| Formula | Space group | Case | Method | Remark | Result | measured |
|---|---|---|---|---|---|---|
| AlVGe2 | R3m | - | DFT (PBEsol) | - | volume per atom 16.2 A^3/atom | - |
| ZrNbTa2Si4 | Pmmm | - | DFT (PBE) | - | electronic density of states near the Fermi level (within about 0.2 eV) 0.429 states/eV per atom | - |
| CoNi4Si10 | C2/m | -1.5% [010] uniaxial strain | DFT-LDA | - | electronic density of states near the Fermi level (within about 0.4 eV) 0.238 states/eV per atom | - |
| MnS | P63/mmc | - | CHGNet 0.3.0 (machine-learned potential) | not the ground state | volume per atom 17.2 A^3/atom | MnS (F-43m): volume 21.95 Å³/atom (diffraction) |
| PdNi3 | Cmmm | +1% uniaxial strain along [001] | DFT (PBE) | - | unit-cell parameter a 5.150 Å; unit-cell edge length b 7.157 Å; unit-cell edge length c 2.646 Å; calculated density 9.619 g/cm^3; average nearest-neighbor distance ⟨dNN⟩ 2.571 Å; shortest Ni–neighbor distance in the first coordination shell 2.571 Å | - |
| BaSrNbPbO6 | Pmmm | - | r2SCAN meta-GGA | - | volume per atom 15.4 A^3/atom | - |
| ScGaB2N4 | Amm2 | - | DFT (PBEsol) | - | unit-cell parameter a 2.865 Å; unit-cell edge length b 5.649 Å; unit-cell edge length c 8.837 Å; calculated density 4.467 g/cm^3; average nearest-neighbor distance ⟨dNN⟩ 1.716 Å; shortest B–neighbor distance in the first coordination shell 1.585 Å | - |
| HfTi3O8 | Cm | +3.6% (001) biaxial strain | DFT (PBEsol) | - | volume per atom 13.0 A^3/atom | - |